Simulation summary

HfNiSi (#216) by PBEsol -> B$_{0}$ 168 GPa
NbMoIr$_{6}$ (#187), pressure: 2.5 GPa by PBEsol -> volume per atom 14.3 Å³/atom
Ba$_{2}$FeNbO$_{6}$ (#123), (001) biaxial strain, ε = +3% by revPBE -> net magnetization 0.45 μ_B/atom
GaP (#119) by MS2 -> DOS near E$_{F}$ (about ±0.2 eV) 0.317 states/eV per atom, mean Fermi velocity ⟨v$_{F}$⟩ 12.26 10⁵ m/s, E − E$_{ZB}$ 490.2 meV atom⁻¹
AlWN$_{2}$ (#187) by r²SCAN -> density ρ 10.38 g cm⁻³, mean nearest-neighbour distance 2.122 Å, cell length a 2.833 Å, lattice parameter c 16.49 Å, average Al-site bond length (6 nearest neighbors) 2.090 Å
Al$_{3}$NP$_{2}$ (#119) by SevenNet-l3i5 (machine-learned potential) -> heat of formation -0.69 eV atom⁻¹
L12 HfRh$_{3}$, pressure: 20 GPa by PBEsol -> softest optical mode frequency at q = 0 (negative if unstable) 159.9 cm^-1
PbZn$_{2}$PSb (#99), pressure: 1 GPa by r²SCAN -> DOS near E$_{F}$ (about ±0.2 eV) 0.353 states/eV per atom
YPtMg (P-62m) by r²SCAN -> heat of formation -1.04 eV atom⁻¹
beta-Si$_{3}$N$_{4}$, P63 starting geometry by HSE06 -> calculated smallest valence-to-conduction band gap at the same k-point 5.935 eV [experimental value: Si3N4 (γ, spinel, Fd-3m): band gap = 5.05 eV (direct)]
Na$_{4}$CoO$_{3}$ (#9) by PBE+U -> volume per atom 15.1 Å³/atom [experimental value: volume = 14.67 Å³/atom (diffraction)]
HfZrO4 (P-4m2), at 20 GPa by HSE06 -> calculated smallest valence-to-conduction band gap at the same k-point 6.138 eV